CdLiCsS2 (P3m1, no. 156) | TPSSh | atomic volume 26 Å^3/atom
Zn2Ag2Ca (I4/mmm, no. 139) | HSE06 | atomic volume 21 Å^3/atom
InAl2P3 (I-4m2), +3% uniaxial strain along [001] | PBEsol | atomic volume 22 Å^3/atom
CaAuSb (Amm2) | SOGGA11 | atomic volume 28 Å^3/atom [expt.: CaAuSb (P63/mmc): volume 23.85 Å³/atom (diffraction)]
Ca2SF2 (P-3m1, no. 164) | HSE06 | atomic volume 17 Å^3/atom
scheelite-type VScO4, -1.5% (001) biaxial strain | PBEsol | atomic volume 10 Å^3/atom [expt.: unstrained VScO4 (I41/amd): volume 11.72 Å³/atom (diffraction)]
Sn8AuAgIr2 (I4/mmm, no. 139) | r2SCAN | atomic volume 23 Å^3/atom
Sn4Sr4As3P (Cm, no. 8) | r2SCAN | atomic volume 30 Å^3/atom
Zr2AgCu (P4/mmm) | r2SCAN | atomic volume 18 Å^3/atom
epsilon-Ag3Sn (Pmmn) | r2SCAN | atomic volume 19 Å^3/atom [expt.: volume 18.49 Å³/atom (diffraction)]
chalcopyrite ZnSiAs2 (I-42d) | PBEsol | atomic volume 21 Å^3/atom
BeO (P42/mnm), -1.2% biaxial strain in the (100) plane | r2SCAN | atomic volume 7 Å^3/atom [expt.: unstrained BeO (P42/mnm): volume 6.97 Å³/atom (diffraction)]